* rhombohedral Bi: DFT-PBEsol volume 34.4 Å³/atom; vs observed: volume 35.07 Å³/atom (78 K, diffraction)
* NiSi2 (space group Fm-3m), +1.5% uniaxial strain along [001]: DFT (LDA) volume 12.7 Å³/atom; vs observed: unstrained NiSi2 (Fm-3m): volume 13.17 Å³/atom (diffraction)
* Sr2TiSnO6 (space group P4/mmm, #123): DFT-PBE volume 13.2 Å³/atom
* Zr2TiVSi4 (space group Pmmm, #47), P = 2.5 GPa: DFT-PBE volume 15.6 Å³/atom
* wurtzite SiGe (space group P63mc, #186): DFT-PBEsol volume 21.4 Å³/atom
* Ti4C3 (space group R3m): MACE-MPA-0 (machine-learned potential) volume 11.7 Å³/atom
* RuO2 (space group P42/mnm), -1.2% biaxial strain in the (001) plane: GFN1-xTB (tight binding) volume 10.4 Å³/atom; vs observed: unstrained RuO2 (P42/mnm): volume 10.45 Å³/atom (diffraction)
* SnSi3Ge4 (space group P-43m, #215), (001) biaxial strain, ε = +1%: DFT-PBE volume 24.2 Å³/atom
* Hf3CN2 (space group P-3m1, #164), (0001) biaxial strain, ε = -1.6%: PET-MAD-S 1.6 (machine-learned potential) volume 11.7 Å³/atom
* wurtzite AlSb: PBEsol+D3(BJ) volume 28.2 Å³/atom; vs observed: AlSb (F-43m): volume 28.86 Å³/atom (diffraction)
* Hg2SeTe (space group R-3m, #166): vdW-DF volume 28.7 Å³/atom
* NaCuO (space group P4/mmm, #123): DFT-PBE volume 14.7 Å³/atom; vs observed: NaCuO (I4/m): volume 15.31 Å³/atom (diffraction)
* Si7C (space group P-43m): DFT (LDA) volume 16.8 Å³/atom
* LiAuRe2O8 (space group I-4, #82): DFT-PBEsol volume 13.2 Å³/atom
* Na2O (space group Pn-3m, #224), P = 2 GPa: DFT (r2SCAN) volume 19.6 Å³/atom; vs observed: Na2O (Fm-3m) at ambient pressure: volume 14.25 Å³/atom (diffraction)
* cubic perovskite MgTiO3, P = 8 GPa: DFT-PBEsol volume 10.6 Å³/atom; vs observed: MgTiO3 (R-3) at ambient pressure: volume 10.26 Å³/atom (diffraction)
* wurtzite InAs: DFT (r2SCAN) volume 28.5 Å³/atom; vs observed: InAs (F-43m): volume 27.79 Å³/atom (diffraction)
* PbSn3O4 (space group Cm, #8), P = 0.5 GPa: rev-vdW-DF2 volume 17.9 Å³/atom
* InGaSe2Te (space group P3m1, #156): rev-vdW-DF2 volume 25.5 Å³/atom
* GaP: DFT-PBE volume 20.9 Å³/atom; vs observed: volume 20.24 Å³/atom (diffraction)
* hcp Pd (space group P63/mmc): GFN1-xTB (tight binding) volume 15.9 Å³/atom; vs observed: Pd (Fm-3m): volume 14.75 Å³/atom (diffraction)
* WPtS4 (space group P2/m, #10): PBE+D3(BJ) volume 18.3 Å³/atom
* Zn3SeTe2 (space group P-3m1): AM05 volume 21.0 Å³/atom
* Ba3Pb2O7 (space group I4/mmm): DFT (r2SCAN) volume 17.1 Å³/atom
* Pt2NiCd (space group C2/m, #12), (010) biaxial strain, ε = +1%: MACE-MPA-0 (machine-learned potential) volume 15.6 Å³/atom
* BaTaO3 (space group Pm-3m, #221), (111) biaxial strain, ε = +1.5%: DFT-PBE volume 14.2 Å³/atom
* ZnIn2SnO6 (space group P-6m2), at 4.5 GPa: DFT-PBE volume 12.8 Å³/atom
* TiMoN2 (space group P-3m1), +0.5% biaxial strain in the (0001) plane: PET-OMat-S (machine-learned potential) volume 10.0 Å³/atom
* SbO2 (space group P42/mnm, #136): DFT (r2SCAN) volume 13.5 Å³/atom; vs observed: SbO2 (Pna21): volume 12.83 Å³/atom (diffraction)
* CdMgSe2 (space group Cm, #8): MACE-MPA-0 (machine-learned potential) volume 28.7 Å³/atom
* ZrNbMoN3 (space group P21/m, #11), +2% uniaxial strain parallel to [001]: DFT-PBEsol volume 10.7 Å³/atom
* KCo2SbAs (space group I4mm, #107), -2.25% uniaxial strain parallel to [001]: DFT (LDA) volume 19.4 Å³/atom